Calculations on triclinic C3H5N9 (P-1, #2) (under biaxial strain of -2% in the (001) plane) with r²SCAN+D3(BJ) yield an average volume per atom of 9.4 Å³/atom. In experiments on unstrained C3H5N9 (P-1), the volume is 9.92 Å³/atom (150 K, diffraction). With PBEsol, we obtain for foordite (SnNb2O6) (-3.6% [100] uniaxial strain) an average volume per atom of 12.6 Å³/atom. Experiment gives unstrained SnNb2O6 (C2/c) a volume of 12.87 Å³/atom (diffraction). With PBEsol, we obtain for tetragonal Ir8Ge (I4/mmm, #139) (under biaxial strain of +2% in the (110) plane) an average volume per atom of 14.4 Å³/atom. Calculations on tetragonal Rh4CuAl5 (P4/mmm, #123) (under biaxial strain of -2.4% in the (001) plane) with SOGGA11 yield an average volume per atom of 13.2 Å³/atom. Calculations on orthorhombic Sr2AuIn (Amm2, #38) with r²SCAN+SOC yield an average volume per atom of 32.5 Å³/atom. Calculations on cubic RuWPtAl (F-43m, #216) with SOGGA yield an average volume per atom of 14.5 Å³/atom. With LDA, we obtain for rock-salt YN (Fm-3m) (+2% uniaxial strain along [001]) an average volume per atom of 14.2 Å³/atom. Measurements on unstrained YN (Fm-3m) find a volume of 14.65 Å³/atom (diffraction). With PET-OMat-S (machine-learned potential), we obtain for orthorhombic PtCo5Al6 (Cmmm, #65) (under 4 GPa pressure) an average volume per atom of 11.9 Å³/atom. With PBEsol, we obtain for orthorhombic In2Ga3As2Bi3 (Imm2, #44) an average volume per atom of 30.2 Å³/atom. With HISS, we obtain for rhombohedral ordered Mg0.6Hg0.4S0.2Te0.8 (R3m, #160) an average volume per atom of 31.7 Å³/atom. Calculations on Rh3Ru5 (P2/m) (at 2 GPa) with MACE-MPA-0 (machine-learned potential) yield an average volume per atom of 14.0 Å³/atom. Calculations on monoclinic ordered GaTe0.25Se0.75 (Cm, #8) with r²SCAN+D3(BJ) yield an average volume per atom of 26.2 Å³/atom. With SevenNet-0 (machine-learned potential), we obtain for Ir3Pt2Ag (Cm) an average volume per atom of 15.5 Å³/atom. With r²SCAN, we obtain for Sc3CoAg2 (Cmmm) (-1.2% biaxial strain in the (001) plane) an average volume per atom of 18.1 Å³/atom. Calculations on triclinic C2H18ZnN2O12S2 (P-1, #2) (under 1 GPa pressure) with rVV10 yield an average volume per atom of 8.3 Å³/atom. With rVV10, we obtain for 2H-TaS2 (P6_3/mmc, #194) an average volume per atom of 20.2 Å³/atom. Measurements on TaS2 (P63/mmc) find a volume of 19.18 Å³/atom (diffraction). Calculations on orthorhombic ScWRu (Imma, #74) with MACE-MPA-0 (machine-learned potential) yield an average volume per atom of 17.6 Å³/atom. Calculations on ZnIn2GeO6 (P-3m1) with BEEF-vdW yield an average volume per atom of 13.7 Å³/atom. Calculations on monoclinic ordered Li2Si0.5Ge0.5S3 (Cm, #8) with PET-MAD-S 1.6 (machine-learned potential) yield an average volume per atom of 19.7 Å³/atom. Calculations on monoclinic Cu2SiTe3 (Cm, #8) (Cm ordered phase) with r²SCAN yield an average volume per atom of 26.2 Å³/atom. With HSEsol, we obtain for tetragonal SrAu4Sb4 (I4/m, #87) an average volume per atom of 26.9 Å³/atom. With r²SCAN+D3(BJ), we obtain for monoclinic benzene (C6H6) (P21/c) (at 4 GPa) an average volume per atom of 7.5 Å³/atom. In the lab, C6H6 (P21/c) at ambient pressure shows a volume of 8.51 Å³/atom (296 K, diffraction). Calculations on Mg4Ta2O9 (P-3) with MACE-MPA-0 (machine-learned potential) (remark: doubtful) yield an average volume per atom of 11.6 Å³/atom. In the lab, Mg4Ta2O9 (P-3c1) shows a volume of 10.82 Å³/atom (diffraction). Calculations on tetragonal Zr5Pt3 (P-4m2, #115) with EAM (force field) yield an average volume per atom of 20.6 Å³/atom. Calculations on trigonal SnGe2SeTe2 (P-3m1, #164) (under biaxial strain of +2% in the (11-20) plane) with PET-MAD-S 1.6 (machine-learned potential) yield an average volume per atom of 27.7 Å³/atom. Calculations on monoclinic Zr6C3N (C2, #5) with SOGGA yield an average volume per atom of 15.0 Å³/atom. With GFN1-xTB (tight binding), we obtain for orthorhombic ordered W0.25Mo0.75S1.5Se0.5 (Imm2, #44) (remark: doubtful: it relaxed to a cell whose proportions differ from the given one's by over 8%) an average volume per atom of 18.0 Å³/atom. With PET-OMAD-S (machine-learned potential), we obtain for orthorhombic ordered SnPbSe0.5Te1.5 (Cmmm, #65) an average volume per atom of 31.1 Å³/atom. With MACE-MPA-0 (machine-learned potential), we obtain for cubic CaF2 (Fm-3m, #225) an average volume per atom of 14.1 Å³/atom. As measured, it has a volume of 13.59 Å³/atom (298 K, diffraction). Calculations on monoclinic Co2Pt3Ni3 (Cm, #8) with HSE06 yield an average volume per atom of 13.3 Å³/atom. With r²SCAN, we obtain for tetragonal NaLi2MoO4 (I-42m, #121) an average volume per atom of 11.5 Å³/atom. With PET-MAD-S 1.6 (machine-learned potential), we obtain for Sc3InAlN5 (R3m) (+1.5% biaxial strain in the (10-10) plane) an average volume per atom of 11.2 Å³/atom.